Simulation summary

- zinc-blende InAs [F$\bar{4}$3m]: r2SCAN+rVV10 κ$_{ph}$,a (300 K, r2SCAN BTE) 26.85 W/m-K, phonon thermal conductivity along b at 300 K from r²SCAN Boltzmann transport calculations 26.85 W/m-K, c-axis κ$_{lat}$ at 300 K from first-principles Boltzmann transport (r²SCAN) 26.85 W/m-K, r2SCAN BTE mean free path Λ$_{50}$ at 50% thermal conductivity accumulation at 300 K 431.0 nm, isotropic average of the lattice thermal conductivity tensor at 300 K without isotopic disorder (phonon Boltzmann equation, r2SCAN meta-GGA) 26.91 W/m-K, Γ$_{4ph}$/Γ$_{total}$ of heat-carrying phonons at 300 K (r2SCAN, BTE) 24.0 % [lab value: thermal conductivity = 26 W/(m K) (300 K), thermal conductivity = 30 W/(m K) (300 K)]
- KNiF5 [P21]: r2SCAN meta-GGA κ$_{ph}$,a (300 K, r2SCAN BTE) 0.73 W/m-K, phonon thermal conductivity along b at 300 K from r²SCAN Boltzmann transport calculations 1.39 W/m-K, c-axis κ$_{lat}$ at 300 K from first-principles Boltzmann transport (r²SCAN) 0.94 W/m-K, r2SCAN BTE mean free path Λ$_{50}$ at 50% thermal conductivity accumulation at 300 K 7.7 nm, isotropic average of the lattice thermal conductivity tensor at 300 K without isotopic disorder (phonon Boltzmann equation, r2SCAN meta-GGA) 1.04 W/m-K, Γ$_{4ph}$/Γ$_{total}$ of heat-carrying phonons at 300 K (r2SCAN, BTE) 16.0 %